DFT results

Within HSE, orthorhombic dimolybdenum carbide (Pnnm, orthorhombic) is found to have a volume per atom of 12.1 A^3/atom.

Within GGA-PBEsol, Cu2ZnBr4 (P-42m) (at 3 GPa) is found to have a volume per atom of 22.4 A^3/atom.

GeSiC (Imm2) (-1.5% uniaxial strain along [100]) was studied in r²SCAN, where its volume per atom equals 14.1 A^3/atom.

orthorhombic AuC2N3 (Cmcm, orthorhombic) was studied in rVV10, where its volume per atom equals 14.2 A^3/atom.

BeZn2Se2Te (P3m1) was studied in LAK, where its volume per atom equals 23.6 A^3/atom.

Within r²SCAN, monoclinic HgZn2SeTe2 (P2, monoclinic) is found to have a volume per atom of 26.0 A^3/atom.

Within r2SCAN+D3(BJ), HfVInC (P-3m1) is found to have a volume per atom of 15.3 A^3/atom.

Within SevenNet-l3i5 (machine-learned potential), monoclinic potassium thallium indium iodide K3TlIn2I6 (Cm, monoclinic) is found to have a volume per atom of 45.7 A^3/atom.

Within HSE, rhombohedral barium copper silicide BaCu3Si (R3m, rhombohedral) is found to have a volume per atom of 19.9 A^3/atom.

monoclinic vanadium chromium niobium carbide VCrNbC3 (C2, monoclinic) was studied in GGA-PBEsol, where its volume per atom equals 9.5 A^3/atom.

cuprite (cuprous oxide) (P = 8 GPa) was studied in rSCAN, where its volume per atom equals 12.1 A^3/atom. In the lab, Cu2O (Pn-3m) at ambient pressure shows a volume of 12.96 Å³/atom (diffraction).

Within MS-B86bl, RbKSe (P42/mmc) is found to have a volume per atom of 43.8 A^3/atom.